First-principles data

crystal, space group, system, experiment, theory, remark, result
Ga15PN16, #229, -, -, r2SCANh, -, net magnetic moment 0.00 μB/atom
orthorhombic HfCaO3 (1 0 0), -, -, -, DFT (r2SCAN), -, surface energy 1.50 J/m2
Rh5Si3, #55, -, density 9.562 g/cm³ (X-ray), DFT (r2SCAN), -, density 9.41 g/cm³; energy above competing phases 42 meV/atom; cohesive energy 5.93 eV/atom; states at Fermi level 0.51 per eV per atom
AgPt6KB2, #191, -, -, DFT (r2SCAN), -, volume 15.1 Å³/atom
zircon-type CrGdO4, -, -, "ordered moment 6.8 μB (for Gd, 2 K, neutron powder diffraction), saturation moment per atom 1.312 μB (powder, 4 K, SQUID magnetometry at 9 T)", DFT (r2SCAN), the magnetic order is undecided, largest atomic moment 6.89 μB; magnetisation 0.14 T; lead of parallel spins over the best other order 0.0 meV per magnetic atom
CuSbTe, Pnma, (100) surface, -, DFT (r2SCAN), -, ionization energy 4.27 eV
IrPtCa2O6, #12, -, -, DFT (r2SCAN), -, density 8.23 g/cm³; energy above competing phases 5 meV/atom; cohesive energy 5.25 eV/atom
Al5Mn2V, #139, -, -, DFT (r2SCAN), -, net magnetic moment 0.58 μB/atom
Sc2GeS, #141, -, -, DFT (r2SCAN), -, formation energy -1.54 eV/atom
Al3CuSc3Si2 (11-21), #189, -, -, the study of adsorption in HSE06+D4 (starting from r2SCAN's structures), -, adsorption energy of CH3 by HSE06+D4 -0.34 eV
Cr3Si-type Nb3Si, -, dilute limit of Sn doping, -, DFT (r2SCAN), -, heat of solution of Sn -1.15 eV; heat of solution of Sn at saturation -0.25 eV; change of volume by one atom of Sn 8.8 Å³
C6O3N6 (11-22), #176, -, -, r2SCAN+rVV10, -, surface energy 0.11 J/m2
eta-Hf3N2, -, compare: mixture, -, RPBE, -, volume in RPBE 14.31 Å³ per atom; formation energy in RPBE -1.260 eV per atom
Ga2Sr2O5, #55, -, -, r2SCAN+rVV10, -, net magnetic moment 0.00 μB/atom
Os7Zr4Ge6 (1 1 1), #229, -, -, RPBE, -, adsorption energy of whole N2 in RPBE -0.84 eV
TiZrN2 (10-14), #166, -, -, DFT (r2SCAN), -, adsorption energy of F by r2SCAN -2.441 eV
InSe3, P1, -, -, DFT (r2SCAN), -, density 4.78 g/cm³; energy above competing phases 56 meV/atom; cohesive energy 2.87 eV/atom
MnB2O4, #60, -, -, r2SCAN+U, -, net magnetic moment 0.00 μB/atom
CuAsSe, Pnma, (100) surface, -, DFT (r2SCAN), -, surface energy 0.38 J/m2
AuSn2, Pbca, -, -, r2SCAN+rVV10, with most of the surface rearranged, elongation of the equilibrium shape 1.05; flatness of the equilibrium shape 1.12; share of the equilibrium shape on its main form of face 20 %; mean surface energy of the equilibrium shape 0.849 J/m²; formation energy of a 5 nm particle 0.053 eV per atom; sphericity of the equilibrium shape 0.96
Al2ZnGeN4, #121, -, -, r2SCAN+rVV10, -, bulk modulus 203 GPa
Tc2NbTi (1 1 1), #225, -, -, r2SCAN+rVV10, -, surface energy 3.48 J/m2
Ni6Fe5Ge (0 1 1), #71, -, -, DFT (r2SCAN), -, surface energy 2.14 J/m2
GeSb2Te4, #166, -, "density 6.467 g/cm³ (stable, layered, calculated from lattice parameters)", HSE06+D3, -, calculated least direct gap 0.18 eV; calculated band gap with spin-orbit coupling 0.00 eV; density 6.78 g/cm³; energy above competing phases 0 meV/atom
Ga2Cu2Ba, #15, -, -, DFT (r2SCAN), -, shear modulus 25 GPa; Young's modulus 66 GPa
Ac3UO7, Cmcm, -, -, hybrid DFT (HSE06), -, calculated band gap 3.75 eV
Ag2Te2S, C2/m, (310) surface, -, r2SCAN+rVV10, -, work function 5.04 eV
YCa4Te5, #139, -, -, r2SCAN+rVV10, -, volume 31.1 Å³/atom
NiCo5, #189, -, -, r2SCAN+rVV10, -, largest atomic moment 1.90 μB; magnetisation 1.75 T; size of the spin polarisation at Fermi level 69 %; lead of parallel spins over the best other order 148 meV per magnetic atom
ScLiSi2O6, #15, -, -, DFT (r2SCAN), -, electronic permittivity by r2SCAN 2.99
Sc4N3, #166, -, -, DFT (r2SCAN), -, bulk modulus 144 GPa
Dy3BiO3, C2/m, -, -, DFT (r2SCAN), -, shear modulus 48 GPa; Young's modulus 126 GPa